When germanium tetrabromide (space group I4̄2m, No. 121) (at a pressure of 6 GPa) is calculated with RS-DDH, the calculated E_g is 4.1 eV.
We ran r2SCAN on Mn₂Ga₂AlIn (space group Pmm2, No. 25) (Pmm2 ordering, 100% unlike pairs) (remark: doubtful) and found that its V/N is 18 Å^3/atom.
When BaNb5O8 (space group P4/m) (+1.5% biaxial strain in the (001) plane) is calculated with r²SCAN+SOC, the mean density of states in a window of roughly ±0.4 eV centred on E_F is 0.170 states/eV per atom.
When S (R-3) at ambient pressure is measured, the highest zone-centre phonon is 471 cm⁻¹ (183 K, Raman). When rhombohedral sulfur (space group R3̄, No. 148) (at a pressure of 1 GPa) is calculated with HSE06+D3 (remark: without LO-TO splitting), the highest optical phonon frequency at Γ is 497 cm⁻¹.
We ran HSE06 on Au4MnNiGe2S8 (space group Amm2) and found that its max. atomic spin moment m_s is 4.389 Bohr magnetons.
We ran PET-MAD-S 1.6 (machine-learned potential) on TaW₂Ag (space group Fm3̄m, No. 225) and found that its formation enthalpy is 0.7 eV per atom.
When Zn₂HgTe₃ (space group P1, No. 1) (+1.2% strain applied along the [001] axis) is calculated with r2SCAN, the distance from mercury to the furthest atom in its first coordination sphere is 3.079 Å and the average Poisson strain is -0.464 %.
We ran optPBE-vdW on Cs₂LiScCl₆ (space group Fm3̄m, No. 225) and found that its formation enthalpy is -2.3 eV per atom.
We ran r2SCAN on Pb₂ZnS₃ (space group Amm2, No. 38) and found that its mass density is 6.522 g/cm3, its average nearest-neighbor distance is 2.558 Å, its cell parameter a is 12.01 Å, its cell parameter along the b axis is 3.841 Å, its lattice constant c is 12.71 Å and its mean radius of the first coordination shell around the zinc site is 2.289 Å.
Experimentally, RhSn2 (I4/mcm) has a volume of 19.25 Å³/atom (diffraction). We ran MACE-MPA-0 (machine-learned potential) on RhSn₂ (space group Fddd, No. 70) and found that its V/N is 20 Å^3/atom.
When FeNi₂B (space group Pnma, No. 62) (under biaxial strain of +1.5% in the (001) plane) is calculated with r2SCAN, the mean density of states in a window of roughly ±0.4 eV centred on E_F is 0.587 states/eV per atom, the spin polarization ratio near the Fermi energy is -41.81 % and the max. atomic spin moment m_s is 2.797 Bohr magnetons.
When SnReSSe₃ (space group Pm, No. 6) is calculated with r²SCAN+SOC, the mean density of states in a window of roughly ±0.2 eV centred on E_F is 0.459 states/eV per atom, the max. atomic spin moment m_s is 1.477 Bohr magnetons and the highest atom-resolved orbital moment m_L in absolute value is 0.030 Bohr magnetons.
We ran PBEsol on Mn₃AuN (space group P4̄m2, No. 115) (under biaxial strain of -3% in the (110) plane) and found that its V/N is 11 Å^3/atom.
When Ta₄MoTe₁₀ (space group R3m, No. 160) is calculated with r²SCAN+rVV10, the V/N is 27 Å^3/atom.
We ran PBEsol on VMoNi₈ (space group P4/m, No. 83) and found that its mean density of states in a window of roughly ±0.2 eV centred on E_F is 1.181 states/eV per atom, its G_H is 101.0 GPa, its polycrystalline Young's modulus (Hill) is 266.6 GPa, its stiffness matrix element C11 is 353.9 GPa, its stiffness matrix element C12 is 176.1 GPa and its stiffness matrix element C13 is 207.1 GPa.
When FeAg2 (space group Pnma) is calculated with MACE-MPA-0 (machine-learned potential), the lowest ω_opt(Γ) (< 0 if imaginary) is 27.94 cm⁻¹.
When MgAl₂HfO₆ (space group R3, No. 146) is calculated with DD-PBE0, the calculated E_g is 7.9 eV.
We ran TASK on Pt3Pd2In (space group Fddd) and found that its mean density of states in a window of roughly ±0.4 eV centred on E_F is 0.753 states/eV per atom.
We ran PBEsol on Hf₂NbGe₂ (space group P4/mbm, No. 127) (remark: without LO-TO splitting) and found that its highest optical phonon frequency at Γ is 277 cm⁻¹.
When CsRbPdH₄ (space group I4̄m2, No. 119) is calculated with mTASK (remark: doubtful), the average electron effective mass is 1.61 m_e.
We ran SOGGA11 on BaCa₃Rh₆Cu₂ (space group R3m, No. 160) (-3.6% strain applied along the [0001] axis) and found that its mean density of states in a window of roughly ±0.4 eV centred on E_F is 0.929 states/eV per atom.
When V2Ni3Pd3 (space group Fmmm) (on the lattice of V2Pd3Au3) is calculated with MACE-MPA-0 (machine-learned potential), the G_H is 43.13 GPa, the polycrystalline Young's modulus (Hill) is 100.5 GPa, the Poisson's ratio (Voigt–Reuss–Hill average) is 0.166, the longitudinal sound velocity v_l (polycrystalline) is 3.748 km s⁻¹, the transverse elastic wave velocity in the polycrystal is 2.373 km s⁻¹ and the Debye characteristic temperature from elastic data is 307.2 K.
When Pb₃Zn₂S₄Se (space group R3m, No. 160) (with the lattice vectors of Pb₃Cd₂S₄Se) is calculated with PBEsol, the average electron effective mass is 0.23 m_e.
When Ti5Te4 (I4/m) at ambient pressure is measured, a = 10.164, c = 3.772 Å (diffraction). We ran r2SCAN on Ti₅Te₄ (space group I4/m, No. 87) (at a pressure of 1 GPa) and found that its cell parameter a is 10.15 Å, its lattice constant c is 3.736 Å, its mass density is 6.464 g/cm3, its average nearest-neighbor distance is 2.786 Å, its shortest Te–X distance (X in the first shell) is 2.773 Å and its distance from tellurium to the furthest atom in its first coordination sphere is 2.897 Å.